Calculated properties

Compound & Symmetry & System & Method & Remark & Result & measured \\
\hline
YZr$_2$NbO$_8$ & #82 & - & r2SCAN & - & formation energy -3.56 eV/atom & - \\
Sn$_7$Se$_5$Te$_2$ & #166 & +2.25% shear strain between [11-20] and [0001] & HISS & - & energy relative to the unstrained structure 2.239 meV/atom; shear component of the stress tensor 1.113 GPa & - \\
Ga$_4$PAsSb$_2$ & #25 & - & LDA & - & bulk modulus 67 GPa & - \\
WSSe & #164 & -2.4% biaxial strain in the (0001) plane & GFN1-xTB (tight binding) & doubtful: it relaxed to a cell whose proportions differ from the given one's by over 8% & theoretical energy band gap 1.40 eV & WSSe (P3m1): optical gap = 1.89 eV (film, 1 layer, 4 K, reflectance contrast and photoluminescence) \\
In$_2$Al$_2$N$_3$Sb & #6 & +3% biaxial strain in the (100) plane, other dimensions held & LDA & - & theoretical energy band gap 0.00 eV & - \\
zircon-type yttrium vanadate & - & +1.5% shear strain between [001] and [100] & r²SCAN+D3(BJ) & - & energy relative to the unstrained structure 0.460 meV/atom; shear component of the stress tensor 0.744 GPa & - \\
GeSi5C2 & Amm2 & - & vdW-DF3-opt2 & - & cell volume per atom 15.2 A^3/atom & - \\
open-framework elemental silicon (Si24) & #63 & +1% biaxial strain in the (010) plane, other dimensions held & EDIP (force field) & - & energy relative to the unstrained structure 2.561 meV/atom; avg. in-plane stress (+ = tension) 1.818 GPa & - \\
Mn2InC2 & Cmmm & - & PBEsol & not the ground state & formation energy 0.59 eV/atom & - \\
SnC (tin monocarbide) & #136 & +0.5% uniaxial strain along [001] & PBEsol+D3 & doubtful: the pseudopotential, basis or grid may have caused an error & theoretical energy band gap 1.64 eV & - \\
Zr$_3$Mg$_2$ & #166 & on the lattice of Ti3Mg2 & PBEsol & - & DOS near E$_F$ (about ±0.2 eV) 1.109 states/eV per atom & - \\
TiGe & #63 & - & LDA & doubtful: it includes the strain energy of another functional's geometry & formation energy -0.69 eV/atom & - \\
Cs$_2$Mg$_3$Zr$_2$S$_8$ & #2 & - & HSE06 & - & theoretical lowest direct bandgap 2.955 eV & - \\
ZnIr$_2$Se$_4$ & #227 & - & HSE06 & - & theoretical energy band gap 1.67 eV & - \\
SnZnSeTe & #186 & - & MS1 & - & theoretical energy band gap 0.68 eV & - \\
YSc3Ag4 & P4/mmm & - & r²SCAN+rVV10 & doubtful: it includes the strain energy of another functional's geometry & formation energy -0.29 eV/atom & - \\
Hf2N2S & P-3m1 & - & r2SCAN & - & bulk modulus 182 GPa & - \\
TiAlO3 & R-3 & - & r2SCAN & - & magnetic moment per atom 0.20 Bohr magnetons per atom & - \\
SrRuGa$_3$ & #107 & - & PBEsol & - & electrical resistivity at 300 K 35.9 μΩ cm & - \\
GeSi$_2$ & #74 & +1% uniaxial strain along [010] & revTPSS & - & energy relative to the unstrained structure 0.942 meV/atom; uniaxial normal stress (compression negative) 1.450 GPa & - \\
MnPd$_5$ & #65 & - & PBEsol & without LO-TO splitting & maximum zone-center phonon frequency (no LO-TO splitting) 224 cm-1 & - \\
K2MgZnF6 & Fm-3m & - & PBEsol & - & Hill shear modulus 40.70 GPa; VRH Young's modulus 103.7 GPa; frequency of the highest optical mode at Γ in the computed cell 516.3 cm-1; ΔH$_{mix}$ relative to KZnF$_3$ (Pm$\bar{3}$m) and KMgF$_3$ (Pm$\bar{3}$m) 1.518 meV/atom; polycrystalline Poisson's ratio ν (Hill average) 0.274; speed of sound (longitudinal, polycrystalline) 6.021 km s⁻¹ & - \\
Pd$_3$S$_2$ & #155 & - & r2SCAN & - & cell volume per atom 17.2 A^3/atom & - \\
Sn$_3$GeO$_8$ & #71 & - & GAM & doubtful & mean high-frequency relative permittivity 4.290; long-wavelength index of refraction (isotropic average) 2.071 & - \\